DFT results

[LDA] Zn₂HgGe₃As₆ (C2): calculated bandgap energy = 0.00 eV
[PET-OMat-S (machine-learned potential)] Sr₂Co₂OSe₂F₂ (I4/mmm), at p = 12 GPa: V/N = 15.0 Å3/atom
[PBEsol+DMFT] MgFeNi2C (P4/mmm), -0.5% uniaxial strain along [100]: highest long-lived on-site d-electron moment in the paramagnetic (PM) phase = 0.798 μ_B, largest equal-time local magnetic moment of any d shell = 1.834 μ_B, quasiparticle mass renormalization = 1.967
[PBEsol] yttrium niobium oxide (Y₆NbO₁₂) (R3̄): ΔEf = -3.41 eV/atom
[PBEsol] indium phosphide (P4₂/mnm): V/N = 26.8 Å3/atom; vs measured: InP (F-43m): volume 25.03 Å³/atom (diffraction)
[MN12-SX] barium palladium oxide (BaPdO₃) (P6₃mc): calculated bandgap energy = 3.96 eV
[HSE06] AgZnSbO₄ (I4̄): ΔEf = -1.01 eV/atom
[PBEsol] Ti2CSi (Pmc21): D(E) averaged from about 0.2 eV below to about 0.2 eV above EF = 0.265 states/eV per atom, G_Hill = 136.6 GPa, isotropic Young's modulus in the Voigt–Reuss–Hill (VRH) scheme = 334.7 GPa, ν_VRH = 0.225, longitudinal acoustic velocity (polycrystalline average) = 8.904 km/s, speed of sound (shear waves, polycrystal) = 5.302 km/s
[OFR2] intermetallic BaPdZn₂ (R3̄m): V/N = 23.5 Å3/atom
[LDA] RaPbTeO₆ (P312): relative permittivity εr (electronic contribution, averaged over directions) = 3.812, mean long-wavelength refractive index = 1.952, refractive index difference ne − no = -0.224
[vdW-DF-C09] cesium sodium mercury telluride (CsNaHgTe₂) (I4̄m2): average electron effective mass = 0.10 m_e
[HSE06] TaRh2Zn (I4/mmm): calculated bandgap energy = 0.00 eV